First-principles data

HSE06@PBE predicts that orthorhombic SiCO4 (space group Cmmm, orthorhombic) (at 5 GPa) has a calculated Eg^dir of 4.158 eV.
PBEsol gives YGaN2 (space group P-4m2) a hole effective mass (harmonic mean over directions) of 1.373 m₀.
In the lab, Ta2O5 (Pmmm) at ambient pressure shows a volume of 12.73 Å³/atom (diffraction). MACE-MPA-0 (machine-learned potential) predicts that tetragonal Ta2O5 (space group I4/mmm, tetragonal) (at 7.5 GPa) has a cell volume per atom of 18.0 Å³/atom.
As measured, unstrained NbP (β-NbP) has a density of 6.48 g/cm³. PBEsol gives hexagonal NbP (space group P-6m2, hexagonal) (+1.5% biaxial strain in the (0001) plane) a cell parameter a of 3.340 Å, a unit-cell edge length c of 3.283 Å, a density of 6.485 g/cm³, a mean nearest-neighbour distance of 2.532 Å, a shortest bond length from P to its first coordination sphere of 2.532 Å and a longest P–X distance (X = first-shell neighbor) of 2.532 Å.
In the lab, HfC (fcc metal sublattice, Fm-3m) shows a formation enthalpy of -208 kJ/mol (298 K). rev-vdW-DF2 predicts that trigonal HfC (space group P3m1, trigonal) has a formation energy from the elements of 0.32 eV atom⁻¹.
PBE+D3(BJ) predicts that tetragonal KCuH3 (space group I4/mcm, tetragonal) (remark: doubtful: the cells may differ in a second way, such as a distortion that only some of them made, so their differences needn't come from the stated change; without LO-TO splitting) has a highest-frequency Γ mode without LO–TO splitting of 1506 1/cm.
PBEsol predicts that rhombohedral ZrTaNb2N4 (space group R-3m, rhombohedral) has a cell volume per atom of 10.8 Å³/atom.
PBEsol gives triclinic ordered PbS0.5Se0.5 (space group P-1, triclinic) (remark: doubtful: it relaxed to a cell whose proportions differ from the given one's by over 8%) a formation energy from the elements of -0.54 eV atom⁻¹.
rSCAN gives cubic PtCuAl (space group F-43m, cubic) a formation energy from the elements of -0.29 eV atom⁻¹.
LDA predicts that monoclinic MnSb2S4 (space group C2/m, monoclinic) has a largest on-site spin moment of 4.144 Bohr magnetons.
PBE predicts that rhombohedral Al2PN (space group R3m, rhombohedral) has a calculated band gap of 0.00 eV.
LDA gives hexagonal Zr6FeTe2 (space group P-62m, hexagonal) (+1.5% shear strain between [0001] and [11-20]) a near-Fermi-level density of states (DOS, window half-width ≈ 0.2 eV) of 0.904 states/eV per atom.
HSE06@PBE predicts that monoclinic BAl5P6 (space group Cm, monoclinic) has a calculated band gap of 1.84 eV.
PBE predicts that monoclinic Ba3SrO2Br4 (space group Cm, monoclinic) has a density of 4.416 g/cm³, a mean nearest-neighbour distance of 2.788 Å, a cell parameter a of 14.68 Å, a b lattice parameter of 6.656 Å, a unit-cell edge length c of 7.494 Å and an angle between the a and c axes of the conventional cell of 119.1 deg.
PBEsol predicts that hexagonal CrP2 (space group P6/mmm, hexagonal) (remark: not the ground state) has a C33 of 117.0 GPa, a C44 of -72.50 GPa, a largest on-site spin moment of 1.997 Bohr magnetons, a Drude ħω_p (rms average over x, y and z) of 7.803 eV, a bare in-plane plasma frequency ωp,ab of 7.518 eV and a c-axis Drude plasma frequency of 8.343 eV.
PET-OMat-S (machine-learned potential) predicts that tetragonal BaFCl (space group P4/nmm, tetragonal) (on the lattice of PbFCl) has a softest optical mode frequency at q = 0 (negative if unstable) of 81.19 1/cm.
PBEsol gives hexagonal In2AgCu (space group P-6m2, hexagonal) a C13 of 64.55 GPa, a C33 of 153.3 GPa, a C44 of 24.77 GPa, a Drude ħω_p (rms average over x, y and z) of 7.963 eV, a bare in-plane plasma frequency ωp,ab of 8.137 eV and a c-axis Drude plasma frequency of 7.605 eV.
PET-OMat-S (machine-learned potential) predicts that rhombohedral ordered ZnSe0.5Te0.5 (space group R3m, rhombohedral) (remark: without LO-TO splitting) has a highest-frequency Γ mode without LO–TO splitting of 197 1/cm.
PBE+U gives hexagonal Zn4CrGaO7 (space group P63/mmc, hexagonal) a largest on-site spin moment of 3.040 Bohr magnetons.
HSEsol gives trigonal ordered Sn0.5Ge0.5O2 (space group P-3m1, trigonal) a calculated Eg^dir of 3.103 eV.
vdW-DF-cx gives ZnSiPAs (space group R3m) a DOS at the Fermi level of 0.266 states/eV per atom and an average Fermi velocity of 4.372 10⁵ m/s.
PBE gives trigonal GaAl2AsSb2 (space group P3m1, trigonal) (-2% biaxial strain in the (11-20) plane) a cell parameter a of 4.238 Å, a unit-cell edge length c of 10.29 Å, a density of 4.516 g/cm³, a mean nearest-neighbour distance of 2.554 Å, a shortest bond length from Ga to its first coordination sphere of 2.616 Å and a longest Ga–X distance (X = first-shell neighbor) of 2.641 Å.
HSE06@PBE predicts that HfSn3O8 (space group Pmmm) (+0.75% shear strain between [100] and [001]) has a calculated Eg^dir of 3.045 eV.
PBE gives HgCuSTe (space group P-4m2) a formation energy from the elements of -0.09 eV atom⁻¹.
PBE gives a sheet of W4S3O5 (remark: doubtful) an electron affinity χ of 3.77 eV.
In the lab, unstrained GeO2 (amorphous) shows a Poisson's ratio of 0.192 and a longitudinal speed of sound of 3.61 km/s (290 K). In the lab, unstrained GeO2 (rutile, P42/mnm) shows a transverse speed of sound of 4.9 km/s (298 K). In the lab, unstrained GeO2 (tetragonal, P42/mnm) shows a Debye temperature of 870 K. PBEsol predicts that GeO2 (space group Pa-3) (on the lattice of RuO2) has a νH of 0.231, a polycrystalline longitudinal sound velocity of 7.412 km s⁻¹, a polycrystalline shear wave velocity of 4.385 km s⁻¹ and a Debye temperature from elastic constants of 687.4 K.
PBEsol gives orthorhombic HfTaN2 (space group Amm2, orthorhombic) (+3% uniaxial strain along [001]) a longest Hf–X distance (X = first-shell neighbor) of 2.290 Å and an average transverse strain of -0.664 %.
vdW-DF-cx gives hexagonal NbMoSe2Te2 (space group P-6m2, hexagonal) (remark: doubtful: the average over energy may be far from the value at the Fermi level itself, and can even change the other way) a near-Fermi-level density of states (DOS, window half-width ≈ 0.2 eV) of 0.768 states/eV per atom.
PBE predicts that orthorhombic CuSn4 (space group Ccce, orthorhombic) (+1% biaxial strain in the (001) plane) has a cell parameter a of 6.515 Å, a b lattice parameter of 12.02 Å, a unit-cell edge length c of 6.342 Å, a density of 7.202 g/cm³, a mean nearest-neighbour distance of 2.799 Å and a shortest bond length from Sn to its first coordination sphere of 2.799 Å.
PBEsol predicts that monoclinic WMoGeSi3 (space group Cm, monoclinic) (+2% biaxial strain in the (001) plane) has a cell parameter a of 8.707 Å, a b lattice parameter of 3.290 Å, a unit-cell edge length c of 6.418 Å, a density of 8.548 g/cm³, a mean nearest-neighbour distance of 2.619 Å and a shortest bond length from Mo to its first coordination sphere of 2.618 Å.
LDA gives rock salt ScS (+2% biaxial strain in the (001) plane) (remark: without LO-TO splitting) a highest-frequency Γ mode without LO–TO splitting of 348 1/cm.
LDA gives rhombohedral Hf2Ti2NbN5 (space group R3m, rhombohedral) a cell volume per atom of 10.2 Å³/atom.